Within PBEsol, Al₂AsGa₂N₃ (Cmm2, #35) (remark: without LO-TO splitting) is found to have a highest Γ-point phonon frequency of 571 1/cm.
Within PET-MAD-S 1.6 (machine-learned potential), RuTiV₂ (F-43m, #216) (at 3 GPa) is found to have a volume per atom of 14 Å3/atom.
Within MACE-MPA-0 (machine-learned potential), SbTeZn₂ (Amm2, #38) is found to have a volume per atom of 24 Å3/atom.
MgGeS2 (R-3m) was studied in r²SCAN-L (remark: doubtful), where its me* equals 0.35 m_e.
Rh2ZnIn (P4/mmm) (+1% biaxial strain in the (110) plane) was studied in HSE06, where its calculated electronic band gap equals 0.0 eV.
Within HSE06, Cr₃Nb (Immm, #71) is found to have a speed of sound (shear waves, polycrystal) of 3.443 km/s and a Debye temperature from elastic wave velocities of 490.6 K.
Within r2SCAN, TiZr2 (P6/mmm) (remark: without LO-TO splitting) is found to have a highest Γ-point phonon frequency of 183 1/cm.
As₂SSe₂ (R-3m, #166) (+1.5% biaxial strain in the (0001) plane) was studied in LDA, where its wavenumber of the lowest-lying optical phonon at the Brillouin zone centre (negative if imaginary) equals 64.54 1/cm.
Within HSE06, C₃Sc₂Ti₄ (C2/m, #12) is found to have an electronic DOS in a window of about ±0.2 eV centered on the Fermi energy of 0.483 states/eV per atom, a G_Hill of 74.95 GPa, an aggregate Young's modulus Y (VRH) of 185.4 GPa, an isotropic Poisson ratio (VRH) of 0.237, a longitudinal sound speed in the polycrystalline material of 7.297 km/s and a speed of sound (shear waves, polycrystal) of 4.285 km/s.
Within AM05, Ta4Pt (R-3m) is found to have an electronic DOS in a window of about ±0.2 eV centered on the Fermi energy of 0.991 states/eV per atom.
Cd₂Fe₃Si (R-3m, #166) (+1.6% biaxial strain in the (0001) plane) was studied in LDA, where its electronic DOS in a window of about ±0.2 eV centered on the Fermi energy equals 0.811 states/eV per atom, its electron spin polarization in an energy window around EF equals -53.08 %, its largest local magnetic moment (spin contribution) equals 1.791 Bohr magnetons and its mean biaxial stress (tension positive) equals 4.316 GPa.
O₆Pd₂Zr (P-31m, #162) (-1% uniaxial strain along [1-100]) was studied in SevenNet-l3i5 (machine-learned potential), where its volume per atom equals 12 Å3/atom.
gallium monosulfide (R3m, #160) (+3% biaxial strain in the (0001) plane) was studied in LDA, where its calculated minimum direct energy gap equals 0.787 eV. In the lab, unstrained GaS (P63/mmc) shows a smallest direct gap of 2.79 eV (powder, diffuse reflectance).
Within HSE06, trimanganese silicide (P6₃/mmc, #194) (on the lattice of Mn3Ge) (remark: doubtful) is found to have a wavenumber of the lowest-lying optical phonon at the Brillouin zone centre (negative if imaginary) of 81.15 1/cm.
Within r2SCAN, indium mononitride (-1.6% uniaxial strain along [11-20]) is found to have a strain energy per atom of 2.010 meV/atom and a uniaxial stress (+ tensile, − compressive) of -2.574 GPa.
Within rVV10, ottemannite Sn2S3 (Pnma) is found to have a volume per atom of 25 Å3/atom. In experiments on it, the volume is 23.28 Å³/atom (diffraction).
S₄Ti₅ (I4/m, #87) was studied in vdW-DF3-opt1, where its volume per atom equals 16 Å3/atom.
Within LDA, SnZr (P4/mmm, #123) is found to have an electronic DOS in a window of about ±0.2 eV centered on the Fermi energy of 0.533 states/eV per atom.
Within PET-OMat-S (machine-learned potential), AgH₃Na (I4/mmm, #139) is found to have a compression modulus of 58 GPa.
Ca₂F₈Sn (C2/m, #12) was studied in PBEsol, where its static dielectric constant κ equals 8.
Au₃Si (Pm-3m, #221) was studied in vdW-DF-cx, where its volume per atom equals 17 Å3/atom.
Within HSE06, InN₃Sc₂ (I4/mmm, #139) is found to have a calculated minimum direct energy gap of 1.650 eV.
Within rev-vdW-DF2, Cd₃Mg₃S₅Te (P3m1, #156) is found to have a volume per atom of 26 Å3/atom.
Within HSE06, CoGaMg (I4mm, #107) (remark: doubtful) is found to have a G_Hill of 37.76 GPa, an aggregate Young's modulus Y (VRH) of 96.37 GPa, an elastic stiffness c11 of 100.7 GPa, an elastic stiffness c12 of 66.72 GPa, an elastic stiffness c13 of 57.74 GPa and an elastic stiffness c33 of 85.28 GPa.
Fe₃Si₂W (P4/mmm, #123) was studied in PET-OMat-S (machine-learned potential), where its volume per atom equals 11 Å3/atom.
Within PBEsol+SOC, Ba₂CoO₃ (Immm, #71) (remark: doubtful) is found to have a largest local magnetic moment (spin contribution) of 1.413 Bohr magnetons.
Within HSE06, InSc₂Zn (P4/mmm, #123) is found to have a formation energy from the elements of -0.5 eV per atom.
In₅P₄Sb (Cm, #8) (+3% uniaxial strain along [100]) was studied in HSE06, where its calculated minimum direct energy gap equals 0.540 eV, its strain energy per atom equals 7.546 meV/atom and its uniaxial stress (+ tensile, − compressive) equals 2.949 GPa.
Within r²SCAN+rVV10, SnSi6C (Pm) is found to have a volume per atom of 18 Å3/atom.
HfPdPtZn (I-4m2, #119) was studied in revTPSS, where its electronic DOS in a window of about ±0.2 eV centered on the Fermi energy equals 0.335 states/eV per atom and its average Fermi velocity equals 2.683 10⁵ m/s.
Cd₃SSe₃TeZn₂ (Cm, #8) (+1% uniaxial strain along [010]) was studied in PBEsol, where its volume per atom equals 26 Å3/atom.
Within PBEsol+D3(BJ), AgGa₂HgLa (F222, #22) is found to have a calculated electronic band gap of 0.0 eV.